Simulation summary

Q: What does MACE-MPA-0 (machine-learned potential) give for CuGaSe6Ti2 in P4/mmm?
A: The ΔHf is -0.26 eV per atom.

Task: estimate the GW (G0W0 from PBE) result for BaHfS3 in P3m1.
Answer: calculated lowest direct bandgap 2.705 eV

Task: estimate the RPBE result for MnTe in Fm-3m ((111) in-plane biaxial strain of +0.5%) (remark: not the ground state).
Answer: density of states at the Fermi energy 0.490 states/eV per atom, average Fermi velocity 5.098 10⁵ m/s, DOS spin polarization near EF 9.10 %, highest spin magnetic moment among all atomic sites 4.420 μB, strain-induced change in total energy 0.223 meV per atom and average in-plane stress (σxx + σyy)/2 (tensile > 0) 0.380 GPa
As measured, unstrained MnTe (NiAs type, P63/mmc) has an ordered moment of 5 μB (for Mn).

Q: What does GFN1-xTB (tight binding) give for ordered In0.6Ga0.4N in Cm (-0.75% [010] uniaxial strain)?
A: The strain-induced change in total energy is 0.278 meV per atom and the uniaxial stress σ (positive in tension) is -0.778 GPa.

Task: estimate the SCAN result for Ga2ScTa in Pmmm (remark: doubtful: it includes the strain energy of another functional's geometry).
Answer: ΔHf -0.40 eV per atom

Q: What does Stillinger-Weber (force field) give for Hg2ZnTe3 in Imm2 (-1.5% uniaxial strain along [100])?
A: The strain-induced change in total energy is 1.125 meV per atom and the uniaxial stress σ (positive in tension) is -0.734 GPa.

Task: estimate the MACE-MPA-0 (machine-learned potential) result for Y3AlSi6N8O6 in Cm.
Answer: average volume per atom 11.7 Å³ per atom

Q: What does GGA-PBE give for PbGe in P3m1?
A: The average DOS within approximately ±0.2 eV of the Fermi level is 0.366 states/eV per atom.

Task: estimate the PET-OMat-S (machine-learned potential) result for MnNi2Si in P4_2/mmc (remark: not the ground state).
Answer: ΔHf -0.29 eV per atom

Q: What does r²SCAN give for In6Ga2Te7S in Amm2 (+2% uniaxial strain along [100], other dimensions held)?
A: The average nearest-neighbor distance is 2.859 Å, the shortest bond length from S to its first coordination sphere is 2.502 Å and the longest S bond length in the first coordination shell is 2.502 Å.

Task: estimate the rev-vdW-DF2 result for ordered ZrS0.75Se0.25Te in P3m1.
Answer: average volume per atom 27.0 Å³ per atom

Q: What does GGA-PBEsol give for PbSO3 in P21/m (+1% uniaxial strain along [001])?
A: The average volume per atom is 14.5 Å³ per atom.
In experiments on unstrained PbSO3 (P21/m), the volume is 14.77 Å³/atom (diffraction).

Task: estimate the GGA-PBE result for BaO6PbSn2 in Amm2 ((001) in-plane biaxial strain of +3%).
Answer: strain-induced change in total energy 19.38 meV per atom and average in-plane stress (σxx + σyy)/2 (tensile > 0) 6.973 GPa

Task: estimate the GGA-PBE result for Co9NbTaTi in P4mm ((001) in-plane biaxial strain of -2%).
Answer: strain along the (001) plane normal 1.993 %

Q: What does GGA-PBEsol give for θ-CuGa2 in P4/mmm?
A: The average volume per atom is 16.1 Å³ per atom.
Experimentally, it has a volume of 15.59 Å³/atom (diffraction).

Q: What does LAK give for HgI4Li2 in P-42m (remark: doubtful: it includes the strain energy of another functional's geometry)?
A: The ΔHf is -1.05 eV per atom.

Q: What does GGA-PBE give for Se2Zr in Fm-3m?
A: The average Fermi velocity is 3.245 10⁵ m/s, the elastic modulus C11 is 151.8 GPa, the elastic modulus C12 is 50.24 GPa and the elastic modulus C44 is -5.26 GPa.

Q: What does GGA-PBEsol give for a sheet of BN (+0.75% biaxial strain in its plane)?
A: The strain-induced change in total energy is 3.242 meV per atom and the average in-plane stress σ2D (+ tensile, − compressive) is 2.606 N/m.

Task: estimate the r²SCAN result for Na2O5Si2 in P4/mmm ((100) in-plane biaxial strain of +0.5%).
Answer: calculated lowest direct bandgap 3.316 eV

Task: estimate the HSE06@PBE result for a 2D form of Hg2O4W.
Answer: E_vac − E_VBM 7.24 eV

Task: estimate the PBE+D3(BJ) result for ordered WSe0.25S1.75 in Cm ((100) in-plane biaxial strain of -2.4%).
Answer: average volume per atom 17.0 Å³ per atom

Task: estimate the r²SCAN result for cubic Laves phase CaPd2 (pressure: 4 GPa).
Answer: lattice parameter along the a axis 7.591 Å, volumetric mass density 7.682 g/cm³, average nearest-neighbor distance 2.838 Å, shortest bond length from Pd to its first coordination sphere 2.684 Å, longest Pd bond length in the first coordination shell 2.684 Å and ΔV/V -3.454 %
In the lab, CaPd2 (C15 Cu2Mg type, Fd-3m) at ambient pressure shows a = 7.665 Å.

Task: estimate the PBE+D3(BJ) result for Al6SSe5 in Cm.
Answer: average distance from the Al site to its 4 nearest neighbors 2.465 Å

Task: estimate the revPBE+D3(BJ) result for CO2 in I-42d.
Answer: calculated lowest direct bandgap 8.075 eV

Q: What does PBE+D3(BJ) give for NbSe4Sn in P-3m1?
A: The average volume per atom is 23.1 Å³ per atom.

Task: estimate the GGA-PBEsol result for ε-Fe (remark: doubtful).
Answer: average DOS within approximately ±0.2 eV of the Fermi level 1.246 states/eV per atom and average Fermi velocity 3.631 10⁵ m/s

Q: What does PBE0 give for Ca2HN in P-3m1 (-3% [0001] uniaxial strain)?
A: The calculated VBM–CBM gap is 3.13 eV.

Q: What does GW (G0W0 from LDA) give for C2ISc3 in P-3m1?
A: The calculated VBM–CBM gap is 0.98 eV.

Task: estimate the mBJ result for ordered MgSi0.25Ge0.75N2 in P1 (remark: doubtful).
Answer: orientationally averaged effective hole mass (harmonic average) 2.788 m₀

Q: What does PET-OMat-S (machine-learned potential) give for Co3RuSi8 in R-3m?
A: The bulk modulus is 159 GPa.

Q: What does GGA-PBE give for AlAsGa2P2 in P3m1?
A: The volumetric mass density is 3.859 g/cm³, the average nearest-neighbor distance is 2.400 Å, the lattice parameter along the a axis is 3.947 Å, the lattice constant c is 9.673 Å and the average distance from the Ga site to its 4 nearest neighbors is 2.417 Å.

Q: What does WC give for La2O7Ti2 in Cmc2_1 (-3.6% [010] uniaxial strain)?
A: The calculated VBM–CBM gap is 2.80 eV.
As measured, unstrained La2O7Ti2 (monoclinic perovskite, P21) has a band gap of 3.8 eV.